{"compound": "CoB", "space_group": "Pm-3m", "method": "r²SCAN", "electronic density of states near the Fermi level (within about 0.2 eV) [states/eV per atom]": 0.395, "⟨v_F⟩ [10⁵ m/s]": 2.944, "unscreened plasma energy averaged over polarisation directions [eV]": 5.034, "orientationally averaged ρλ figure of merit [10⁻¹⁶ Ω m²]": 11.77}
{"compound": "WTiC", "space_group": "P3m1", "method": "GGA-PBEsol", "elastic Debye temperature θ_D [K]": 485.9}
{"compound": "ordered Na0.25Li0.75Br", "space_group": "Pm-3m", "method": "PBE+D3(BJ)", "m_e* [m_e]": 0.33}
{"compound": "ordered PbTe0.5Se0.5", "space_group": "P4/mmm", "method": "DFT-LDA", "remark": "doubtful: the cell and its end members may not have kept one structure", "alloy formation enthalpy from the Fm-3m parent compounds PbSe and PbTe [meV/atom]": 34.37}
{"compound": "Al3InN2As2", "space_group": "P-4m2", "method": "GGA-PBEsol", "formation energy per atom [eV per atom]": -0.54}
{"compound": "CaC2", "space_group": "I4/mmm", "method": "GGA-PBE", "elastic modulus C11 [GPa]": 98.12, "elastic modulus C12 [GPa]": 27.08, "elastic modulus C13 [GPa]": 22.17, "elastic modulus C33 [GPa]": 247.6, "elastic modulus C44 [GPa]": -0.83}
{"compound": "fluorite-type NbH2", "space_group": "Fm-3m", "method": "r²SCAN", "bulk resistivity at room temperature [μΩ cm]": 13.2}
{"compound": "AlTiN2", "space_group": "P-4m2", "method": "DFT-LDA", "remark": "doubtful: it includes the strain energy of another functional's geometry", "formation energy per atom [eV per atom]": -1.58}
{"compound": "vacancy-ordered double perovskite SnCs2Cl6", "method": "DFT-LDA", "theoretical minimum vertical band gap [eV]": 2.467, "experiment": "band gap 3.9 eV (vacancy-ordered double perovskite)"}
{"compound": "AlAs", "system": "uniaxial strain ∥ [110]: -3.6%, transverse dimensions constant", "method": "PBEsol+D3", "theoretical bandgap [eV]": 1.00, "experiment": "unstrained AlAs (F-43m): band gap 2.16 eV"}
{"compound": "CaC2-type BaO2", "system": "under +1.5% shear between [110] and [001]", "method": "GGA-PBEsol", "frequency of the lowest Γ-point optical mode (negative values denote imaginary frequencies) [1/cm]": 163.4}
{"compound": "AuZn", "space_group": "Pm-3m", "system": "on the lattice of CuZn", "method": "GGA-PBEsol", "remark": "without LO-TO splitting", "top zone-centre optical mode [1/cm]": 248}